DFT results

According to GGA-PBEsol, V_Mg× (next to 2 O) in Mg3ZnS3O [Amm2] (32-atom cell, from the pure elements) has an E_f of 5.21 eV.
According to GGA-PBEsol, the (11-20) surface of wurtzite CdTe [P63mc] (9.2 Å film) has a computed direct band gap of 1.664 eV. Experiment gives CdTe (P63mc) a band gap of 1.47 eV (film, UV-Vis absorption).
According to GGA-PBEsol, Hg substituting for Ga in Hf2GaSb3 [P-4m2] (1 in 4) has a DOS within ~0.4 eV of E_F of 0.395 states/eV per atom.
According to DFT-LDA, rutile-type magnesium difluoride(001) surface (4.6 Å film) has an IP of 7.62 eV.
According to DFT-LDA, HfTaC2(11-20) surface [R-3m] (4.8 Å film) has an E_vac − E_F of 4.15 eV.
According to PW91, AsP [R3m] has a computed bandgap of 0.00 eV. Experiment gives P0.5As0.5 (alloy, Cmce) a band gap of 0.26 eV (absorption edge from polarised infrared reflection).
According to HSEsol, Sb_Ge in ordered Ge1.5Si1.5N4 [R3] (1 in 6) has a computed widest band gap in the vicinity of the Fermi level of 1.860 eV, a computed electronic gap between occupied and empty levels of 0.874 eV and a largest single-site spin moment (m_max) of 0.211 μ_B.
According to GGA-PBE, 2-manganese tetraphosphide has a mean atomic volume of 14.6 Å³ per atom. Experiment gives it a volume of 14.61 Å³/atom (diffraction).
According to GGA-PBEsol, Ru_Co in CaF2-type cobalt disilicide (1 in 8) has a lattice constant a of 5.366 angstrom, an average nearest-neighbor distance at the 8-coordinate dopant site of 2.411 angstrom and a lattice volume change on a per-atom basis of 2.247 %.
At the GGA-PBEsol level, a (110) film of Cr2Al (about 8 Å thick, with Tl for the outermost Al) shows an average nearest-neighbor distance ⟨d_NN⟩ of 2.338 angstrom, an out-of-plane distance between the outermost atoms of 7.665 angstrom and a distance from a substituted site to the nearest host atom in the film of 2.749 angstrom.
At the PET-OMat-S+D3(BJ) (machine-learned potential) level, a two-dimensional (2D) nanosheet of Cd3Br4Cl2 [P-1] (1 layer) shows an E_form of -1.14 eV per atom.
At the MACE-MPA-0 (machine-learned potential) level, ordered Al0.4Ga0.6As0.6Sb0.4 [R3m] shows a mean atomic volume of 26.0 Å³ per atom.
According to GGA-PBEsol, CoMn(110) surface [Pm-3m] (7.9 Å film) has a net magnetization of 1.94 μB/atom.
According to HSEsol, ordered Sc0.8In0.2N [R-3m] has a computed widest band gap in the vicinity of the Fermi level of 1.446 eV and a computed electronic gap between occupied and empty levels of 1.446 eV.
According to revPBE, In3P2As(100) surface [Imm2] (8.3 Å film) has an IP of 5.02 eV.
At the GGA-PBE level, Ta_W in ordered W0.5Mo0.5Se2 [P-6m2] (1 in 4) (remark: doubtful: the moment doesn't fit the electron count, so bands are partly filled on this k-mesh) shows a net spin magnetic moment per cell of 0.578 μ_B and a largest single-site spin moment (m_max) of 0.148 μ_B.